Simulation summary

Compound & Space group & System & measured & Theory & Remark & Result \\
\hline
VO$_2$ & Pnma, orthorhombic & (001) face, film thickness 16.8 Å & - & WC & - & magnetic moment 0.33 μ_B/atom \\
chalcopyrite Ga$_{0.5}$Al$_{0.5}$P & - & P$_{\mathrm{Ga}}$ (q = 0), supercell size: 32 atoms & - & PBEsol & - & average outward displacement of the defect's nearest neighbors -0.007 angstrom; maximum host-atom displacement Δr$_{max}$ 0.049 angstrom \\
CoNaF$_4$ & Cmmm, orthorhombic & - & - & PBEsol & - & enthalpy of formation -2.12 eV/atom \\
Al$_2$Ga$_2$InAs$_5$ & Imm2, orthorhombic & (010) face, film thickness 4.0 Å & - & TPSS & - & VBM depth below vacuum 5.23 eV \\
orthorhombic GeSe & - & free-standing 2D crystal, layer count 3 & GeSe (orthorhombic layered, Pnma): ionisation energy 5.48 eV (XPS) & PBE & - & VBM depth below vacuum 4.49 eV \\
MgCdZn2S4 & P3m1 & (11-20) surface, 9.8 Å film & - & HSE06@PBE & - & VBM depth below vacuum 6.72 eV \\
Hg$_2$Mg & - & slab cut parallel to the (001) plane, approximately 14 Å thick, indexed in the ordered unit cell, with Ag on the outermost Hg sites & - & PBEsol & - & DOS within ~0.2 eV of E$_F$ 0.390 states/eV per atom \\
hcp Ru & - & (10$\bar{1}$0) face, film thickness 14.1 Å & work function 4.6 eV (single crystal, (10-10) face, recommended from several methods) & PBE & - & WF 4.80 eV \\
Al$_6$Co$_2$CuIr$_3$ & P$\bar{3}$m1, trigonal & (10$\bar{1}$0) face, film thickness 10.9 Å & - & PBE & - & DOS within ~0.2 eV of E$_F$ 0.453 states/eV per atom \\
MoNiSi & - & (110) film, about 10 Å thick (on the ordered crystal's own axes) & - & PBE & - & magnetic moment 0.31 μ_B/atom \\
HgCd$_7$Se$_6$Te$_2$ & Amm2, orthorhombic & I$_{\mathrm{Se}}$ (site 4 of 4), sublattice concentration 1/12 & - & PBE & doubtful: it includes the strain energy of another functional's geometry & ΔE$_{sub}$ 0.57 eV \\
Al$_6$As$_3$SbP$_2$ & Cm, monoclinic & Vac$_{\mathrm{Al}}$ (q = 0) (site 1 of 4), supercell size: 36 atoms & - & PBEsol & doubtful & net spin magnetisation per cell 0.332 μB; max. atomic spin moment m$_s$ 0.056 μB \\
NbNO & I4$_1$md, tetragonal & (110) face, film thickness 7.0 Å & - & HSE06@PBE & - & electron affinity 3.79 eV \\
ZnSnS$_2$ & R3m, rhombohedral & - & - & GLLB-SC & - & effective mass of electrons 0.53 mₑ \\
In2S3 & R-3c & (10-11) surface, 8.2 Å film & - & HSE06@PBE & - & VBM depth below vacuum 7.33 eV \\
argutite (GeO$_2$) & - & (100) face, film thickness 6.6 Å & - & MACE-MPA-0 (machine-learned potential) & - & surface energy per unit area 0.90 J/m² \\